First-principles data

Compound & Space group & System & Method & Remark & Result & measured \\
\hline
Tl$_2$SiSe$_3$ & P$\bar{1}$, No. 2 & -1.6% biaxial strain in the (001) plane & r²SCAN & - & calculated smallest valence-to-conduction band gap at the same k-point 1.993 eV & - \\
Hf3PbO8 & Immm & -2% biaxial strain in the (001) plane & HSE12 & - & calculated smallest valence-to-conduction band gap at the same k-point 3.819 eV & - \\
lanthanum iridium hydride (LaIrH$_6$) & R$\bar{3}$m, No. 166 & -1.2% biaxial strain in the (11-20) plane & vdW-DF-cx & - & calculated smallest valence-to-conduction band gap at the same k-point 2.710 eV & - \\
Hg$_6$SSe$_5$ & P3m1, No. 156 & - & HISS & - & calculated smallest valence-to-conduction band gap at the same k-point 0.212 eV & - \\
indium gallium aluminum nitride (In$_3$GaAlN$_5$) & R3m, No. 160 & -3% biaxial strain in the (10-10) plane & HSE & - & calculated smallest valence-to-conduction band gap at the same k-point 1.353 eV; energy difference ΔE with respect to the unstrained lattice 23.99 meV per atom; avg. in-plane stress (+ = tension) -9.556 GPa & - \\
cesium copper carbide (CsCuC$_2$) & P4/mmm, No. 123 & - & GGA-PBEsol & - & calculated smallest valence-to-conduction band gap at the same k-point 1.584 eV & - \\
2H-barium nickel trioxide & P6$_3$/mmc, No. 194 & +1% biaxial strain in the (0001) plane & mBJ & - & calculated smallest valence-to-conduction band gap at the same k-point 2.732 eV & - \\
copper indium gallium sulfide (Cu$_2$InGaS$_4$) & I$\bar{4}$, No. 82 & -1.5% uniaxial strain along [110] & HSE & - & calculated smallest valence-to-conduction band gap at the same k-point 1.721 eV; energy difference ΔE with respect to the unstrained lattice 1.203 meV per atom; uniaxial stress σ (positive in tension) -1.284 GPa & - \\
LiCaSeCl & R3m, No. 160 & - & DD-PBE0 & - & calculated smallest valence-to-conduction band gap at the same k-point 5.155 eV & - \\
BaSr$_3$Cl$_4$I$_4$ & I4mm, No. 107 & - & DD-r2SCANH & - & calculated smallest valence-to-conduction band gap at the same k-point 5.178 eV & - \\
Mg$_2$Ga$_2$Se$_3$Te$_2$ & P$\bar{3}$m1, No. 164 & - & B1WC & - & calculated smallest valence-to-conduction band gap at the same k-point 2.176 eV & - \\
tin bismuth selenide (SnBi$_4$Se$_7$) & P$\bar{3}$m1, No. 164 & - & HISS & - & calculated smallest valence-to-conduction band gap at the same k-point 0.872 eV & - \\
In$_4$SeS$_3$ & Cm, No. 8 & - & LDA & - & calculated smallest valence-to-conduction band gap at the same k-point 0.497 eV & - \\
ZrO$_2$ (zirconium oxide) & P4$_2$/nmc, No. 137 & at 10 GPa & r²SCAN & - & calculated smallest valence-to-conduction band gap at the same k-point 4.733 eV & ZrO2 (tetragonal, P42/nmc): smallest direct gap 5.87 eV (film, nanostructure, 5 nm layers in Al2O3 nanolaminate, Al2O3 absorption subtracted, optical transmission and reflection) \\
LiInS$_2$ (lithium indium disulfide) & P3m1, No. 156 & - & HSE & - & calculated smallest valence-to-conduction band gap at the same k-point 3.525 eV & LiInS2 (orthorhombic wurtzite-type (beta-NaFeO2 type), Pna21): band gap 3.57 eV (single crystal, 300 K, optical absorption edge) \\
scandium gallium aluminum nitride (Sc$_3$GaAlN$_5$) & R3m, No. 160 & - & HSE & - & calculated smallest valence-to-conduction band gap at the same k-point 3.683 eV & - \\
BeZn$_3$S$_2$Se$_2$ & Cmm2, No. 35 & - & B3PW91 & - & calculated smallest valence-to-conduction band gap at the same k-point 3.556 eV & - \\
BeS (beryllium monosulfide) & Fm$\bar{3}$m, No. 225 & - & HISS & - & calculated smallest valence-to-conduction band gap at the same k-point 5.769 eV & - \\
zirconium tin oxide (ZrSn$_2$O$_6$) & P$\bar{3}$1m, No. 162 & - & HSE & - & calculated smallest valence-to-conduction band gap at the same k-point 5.032 eV & - \\
CuGePS & R3m, No. 160 & +2.25% shear strain between [1-100] and [11-20] & HSE & doubtful & calculated smallest valence-to-conduction band gap at the same k-point 0.603 eV & - \\
potassium lutetium oxide (KLuO$_2$) & P6$_3$/mmc, No. 194 & on the lattice of KYO2 & HSE & - & calculated smallest valence-to-conduction band gap at the same k-point 5.035 eV & - \\
half-Heusler NbRuSb & F-43m & - & HSEsol & - & calculated smallest valence-to-conduction band gap at the same k-point 2.305 eV & - \\
barium strontium zinc fluoride (BaSrZnF$_6$) & Imm2, No. 44 & - & GAM & - & calculated smallest valence-to-conduction band gap at the same k-point 5.121 eV & - \\
titanium zirconium oxide (TiZrO$_4$) & Pmc2$_1$, No. 26 & - & GW (G0W0@r2SCAN) & - & calculated smallest valence-to-conduction band gap at the same k-point 5.257 eV & TiZrO4 (alloy, Pbcn): band gap 3.65 eV (diffuse reflectance at room temperature) \\